At the r²SCAN level, NdSbO4 [P21/c] shows a highest phonon frequency of 777 cm-1, a highest longitudinal phonon frequency at gamma of 777 cm-1, a mean phonon frequency of 357 cm-1, a Debye temperature of the mean phonon frequency of 685 K, a widest phonon gap of 0 cm-1 and a zero point energy of 66.4 meV/atom.

At the r²SCAN level, Al2BeSiN4 [I-42m, no. 121] shows a highest phonon frequency of 1013 cm-1, a highest longitudinal phonon frequency at gamma of 1013 cm-1, a mean phonon frequency of 574 cm-1, a Debye temperature of the mean phonon frequency of 1101 K, a widest phonon gap of 0 cm-1 and a zero point energy of 106.7 meV/atom.

According to r2SCAN+rVV10, NaCsTe [P4/nmm, no. 129] has a highest phonon frequency of 188 cm-1, a highest longitudinal phonon frequency at gamma of 187 cm-1, a mean phonon frequency of 92 cm-1, a Debye temperature of the mean phonon frequency of 176 K, a widest phonon gap of 33 cm-1 and a zero point energy of 17.1 meV/atom.

At the r2SCAN+rVV10 level, trigonal GST (remark: may be too low, without LO-TO splitting) shows a highest phonon frequency of 190 cm-1.

At the r²SCAN level, BeZnS2 [Cm, no. 8] shows a highest phonon frequency of 607 cm-1, a highest longitudinal phonon frequency at gamma of 607 cm-1, a mean phonon frequency of 302 cm-1, a Debye temperature of the mean phonon frequency of 580 K, a widest phonon gap of 78 cm-1 and a zero point energy of 56.2 meV/atom.

According to r2SCAN+rVV10, SnCaS2 [P21/m, no. 11] has a highest phonon frequency of 335 cm-1, a highest longitudinal phonon frequency at gamma of 335 cm-1, a mean phonon frequency of 167 cm-1, a Debye temperature of the mean phonon frequency of 321 K, a widest phonon gap of 0 cm-1 and a zero point energy of 31.1 meV/atom.

According to r2SCAN+rVV10, In2CaP2 [R-3m, no. 166] has a highest phonon frequency of 334 cm-1, a highest longitudinal phonon frequency at gamma of 334 cm-1, a mean phonon frequency of 183 cm-1, a Debye temperature of the mean phonon frequency of 351 K, a widest phonon gap of 0 cm-1 and a zero point energy of 34.1 meV/atom.

At the r²SCAN level, AlH3 [Fd-3m] shows a highest phonon frequency of 2024 cm-1, a mean phonon frequency of 934 cm-1, a Debye temperature of the mean phonon frequency of 1791 K, a widest phonon gap of 414 cm-1, a zero point energy of 173.6 meV/atom and an isochoric specific heat at 298 K of 1.27 J/(g K).

According to r2SCAN+rVV10, AuAsS [Pca21, no. 29] has a highest phonon frequency of 370 cm-1, a highest longitudinal phonon frequency at gamma of 367 cm-1, a mean phonon frequency of 184 cm-1, a Debye temperature of the mean phonon frequency of 353 K, a widest phonon gap of 42 cm-1 and a zero point energy of 34.3 meV/atom.

According to r2SCAN+U, MnCrTiO6 [P42nm] (remark: has imaginary modes; may be too low, without LO-TO splitting) has a highest phonon frequency of 808 cm-1.

According to r2SCAN+rVV10, Mg2Ba3As4 [C2/m, no. 12] (remark: may be too low, without LO-TO splitting) has a highest phonon frequency of 289 cm-1.

According to r2SCAN+U, CoZrSbO6 [P42nm] has a highest phonon frequency of 796 cm-1, a mean phonon frequency of 372 cm-1, a Debye temperature of the mean phonon frequency of 714 K, a widest phonon gap of 0 cm-1, a zero point energy of 69.2 meV/atom and an isochoric specific heat at 298 K of 0.459 J/(g K).

At the r2SCAN+U level, MnSeO4·H2O [C2/c, no. 15] shows a highest phonon frequency of 3406 cm-1, a highest longitudinal phonon frequency at gamma of 3406 cm-1, a mean phonon frequency of 674 cm-1, a Debye temperature of the mean phonon frequency of 1292 K, a widest phonon gap of 1682 cm-1 and a zero point energy of 125.3 meV/atom.

According to r²SCAN, cesium uranate [I4/mmm, no. 139] has a highest phonon frequency of 757 cm-1, a highest longitudinal phonon frequency at gamma of 757 cm-1, a mean phonon frequency of 234 cm-1, a Debye temperature of the mean phonon frequency of 448 K, a widest phonon gap of 57 cm-1 and a zero point energy of 43.4 meV/atom.

According to r²SCAN, InCuF6 [R-3, no. 148] has a highest phonon frequency of 608 cm-1, a highest longitudinal phonon frequency at gamma of 595 cm-1, a mean phonon frequency of 290 cm-1, a Debye temperature of the mean phonon frequency of 556 K, a widest phonon gap of 55 cm-1 and a zero point energy of 53.9 meV/atom.

At the r²SCAN level, KAlP4O12 [C2/m] shows a highest phonon frequency of 1355 cm-1, a highest longitudinal phonon frequency at gamma of 1340 cm-1, a mean phonon frequency of 537 cm-1, a Debye temperature of the mean phonon frequency of 1031 K, a widest phonon gap of 75 cm-1 and a zero point energy of 99.9 meV/atom.

According to r2SCAN+U, laihunite (Fe3Si2O8) has a highest phonon frequency of 1038 cm-1, a highest longitudinal phonon frequency at gamma of 1038 cm-1, a mean phonon frequency of 446 cm-1, a Debye temperature of the mean phonon frequency of 856 K, a widest phonon gap of 157 cm-1 and a zero point energy of 83.0 meV/atom.

According to r2SCAN+U, FeNbF6 [P-1] has a highest phonon frequency of 668 cm-1, a highest longitudinal phonon frequency at gamma of 668 cm-1, a mean phonon frequency of 261 cm-1, a Debye temperature of the mean phonon frequency of 501 K, a widest phonon gap of 61 cm-1 and a zero point energy of 48.6 meV/atom.

According to r²SCAN, Hf2CP [P63/mmc, no. 194] has a highest phonon frequency of 568 cm-1, a mean phonon frequency of 277 cm-1, a Debye temperature of the mean phonon frequency of 532 K, a widest phonon gap of 119 cm-1, a zero point energy of 51.5 meV/atom and an isochoric specific heat at 298 K of 0.209 J/(g K).

At the r²SCAN level, La2Rh3Si5 [Ibam] shows a highest phonon frequency of 369 cm-1, a mean phonon frequency of 206 cm-1, a Debye temperature of the mean phonon frequency of 395 K, a widest phonon gap of 21 cm-1, a zero point energy of 38.3 meV/atom and an isochoric specific heat at 298 K of 0.312 J/(g K).

According to r²SCAN, thorium germanate [I41/amd, no. 141] has a highest phonon frequency of 853 cm-1, a highest longitudinal phonon frequency at gamma of 832 cm-1, a mean phonon frequency of 357 cm-1, a Debye temperature of the mean phonon frequency of 685 K, a widest phonon gap of 154 cm-1 and a zero point energy of 66.4 meV/atom.

According to r²SCAN, filled skutterudite Ru4LaP12 has a highest phonon frequency of 469 cm-1, a mean phonon frequency of 286 cm-1, a Debye temperature of the mean phonon frequency of 549 K, a widest phonon gap of 17 cm-1, a zero point energy of 53.2 meV/atom and an isochoric specific heat at 298 K of 0.391 J/(g K). As measured, it has a Debye temperature of 603 K (from the low-temperature heat capacity, on a polycrystal).

According to r²SCAN, MoDyB4 [Pbam, no. 55] has a highest phonon frequency of 886 cm-1, a mean phonon frequency of 471 cm-1, a Debye temperature of the mean phonon frequency of 904 K, a widest phonon gap of 59 cm-1, a zero point energy of 87.6 meV/atom and an isochoric specific heat at 298 K of 0.323 J/(g K).

At the r2SCAN+rVV10 level, AlIn3Sb4 [I-42m, no. 121] shows a highest phonon frequency of 309 cm-1, a highest longitudinal phonon frequency at gamma of 309 cm-1, a mean phonon frequency of 138 cm-1, a Debye temperature of the mean phonon frequency of 265 K, a widest phonon gap of 107 cm-1 and a zero point energy of 25.7 meV/atom.

At the r²SCAN level, ZnEr2S4 [Pnma, no. 62] shows a highest phonon frequency of 373 cm-1, a mean phonon frequency of 188 cm-1, a Debye temperature of the mean phonon frequency of 361 K, a widest phonon gap of 14 cm-1, a zero point energy of 35.0 meV/atom and an isochoric specific heat at 298 K of 0.304 J/(g K).

According to r2SCAN+U, Ba2YFeO6 [Fm-3m] has a highest phonon frequency of 696 cm-1, a mean phonon frequency of 297 cm-1, a Debye temperature of the mean phonon frequency of 570 K, a widest phonon gap of 97 cm-1, a zero point energy of 55.3 meV/atom and an isochoric specific heat at 298 K of 0.398 J/(g K).

According to r²SCAN, La2SiO4CN2 [P21/c, no. 14] has a highest phonon frequency of 2098 cm-1, a highest longitudinal phonon frequency at gamma of 2098 cm-1, a mean phonon frequency of 465 cm-1, a Debye temperature of the mean phonon frequency of 892 K, a widest phonon gap of 730 cm-1 and a zero point energy of 86.5 meV/atom.

At the r²SCAN level, La2OS2 [Pnma] shows a highest phonon frequency of 475 cm-1, a highest longitudinal phonon frequency at gamma of 475 cm-1, a mean phonon frequency of 200 cm-1, a Debye temperature of the mean phonon frequency of 384 K, a widest phonon gap of 0 cm-1 and a zero point energy of 37.3 meV/atom.

According to r²SCAN, ScAg7F12 [R-3, no. 148] (remark: may be too low, without LO-TO splitting) has a highest phonon frequency of 495 cm-1.

According to r²SCAN, BiSc4S2 [Cmcm, no. 63] has a highest phonon frequency of 390 cm-1, a mean phonon frequency of 203 cm-1, a Debye temperature of the mean phonon frequency of 389 K, a widest phonon gap of 52 cm-1, a zero point energy of 37.8 meV/atom and an isochoric specific heat at 298 K of 0.351 J/(g K).

At the r²SCAN level, Ti6C5 [C2/m, no. 12] shows a highest phonon frequency of 725 cm-1, a mean phonon frequency of 431 cm-1, a Debye temperature of the mean phonon frequency of 828 K, a widest phonon gap of 80 cm-1, a zero point energy of 80.2 meV/atom and an isochoric specific heat at 298 K of 0.551 J/(g K).

According to r2SCAN+rVV10, palladium dioxide [R-3m, no. 166] has a highest phonon frequency of 640 cm-1, a highest longitudinal phonon frequency at gamma of 640 cm-1, a mean phonon frequency of 424 cm-1, a Debye temperature of the mean phonon frequency of 813 K, a widest phonon gap of 73 cm-1 and a zero point energy of 78.8 meV/atom.